We ran GGA-PBEsol on CsGaBr<sub>6</sub> (P1) and found that its volume is 39 Å³ per atom.
We ran GGA-PBEsol on diiron boride (I4/mcm) (+1.2% (001) biaxial strain) and found that its net moment is 1.1 μB per atom. Experiment gives Fe2B (I4/mcm) a net moment of 1.27 μB/atom (at a low temperature, by magnetometry, on a single crystal).
When LiVPtZn (F-43m) is calculated with optB88-vdW, the longitudinal speed of sound in a polycrystal is 4.797 km/s, the transverse speed of sound in a polycrystal is 2.499 km/s and the elastic Debye temperature is 347.9 K.
When K<sub>3</sub>NaAg<sub>2</sub>SbBi (Imm2) is calculated with PET-OMat-S (machine-learned potential), the energy of formation is -0.3 eV per atom.
We ran r²SCAN on V<sub>2</sub>NiRu<sub>7</sub>Si<sub>6</sub> (Fmm2) (-2.25% (001) biaxial strain) and found that its lattice constant a is 8.035 Å, its lattice constant b is 8.044 Å, its lattice constant c is 12.09 Å, its density is 8.814 g/cm³, its mean distance to the nearest neighbour is 2.414 Å and its shortest distance from V to its first shell of neighbours is 2.469 Å.
When θ-TaN (P-6m2) (-3.6% biaxial strain in the (10-10) plane, other dimensions held) is calculated with r²SCAN, the density of states within about 0.2 eV of the Fermi level is 0.022 states/eV per atom, the energy relative to the unstrained cell is 88.58 meV/atom and the mean in-plane stress, positive in tension is -39.87 GPa.
When Rb2UBr6 (Fm-3m, no. 225) is calculated with PBEsol+U, the largest spin moment on one atom is 2.119 μB.
We ran r²SCAN on Au<sub>3</sub>Li<sub>4</sub> (Immm) and found that its density is 9.882 g/cm³, its mean distance to the nearest neighbour is 2.689 Å, its lattice constant a is 2.805 Å, its lattice constant b is 3.692 Å, its lattice constant c is 20.08 Å and its mean distance from the Li site to its 12 nearest neighbours is 2.760 Å.
We ran GGA-PBEsol on SrCaPb (Pnma) (remark: doubtful: the gap is so narrow that the bands may be inverted) and found that its mean electron mass is 0.14 electron masses.
When ordered Sn<sub>0.5</sub>Si<sub>0.5</sub>C<sub>3</sub> (Amm2) (uniaxial [010] strain of +2%) is calculated with mBEEF (remark: doubtful: the k-mesh, or the interpolation on it, may be too coarse), the reflectance at 589 nm is 15.71 %, the refractive index at 589 nm is 1.398 and the extinction coefficient at 589 nm is 0.940.
We ran rev-vdW-DF2 on HgB<sub>2</sub>C<sub>8</sub>N<sub>8</sub> (P-3m1) (1.5 GPa) and found that its calculated smallest direct gap is 4.309 eV.
We ran SevenNet-l3i5 (machine-learned potential) on ordered HgS<sub>0.75</sub>Se<sub>0.25</sub> (P3m1) and found that its elastic constant C44 is 11.25 GPa, its Poisson's ratio (Hill average) is 0.374, its longitudinal speed of sound in a polycrystal is 2.972 km/s, its transverse speed of sound in a polycrystal is 1.332 km/s and its elastic Debye temperature is 147.3 K.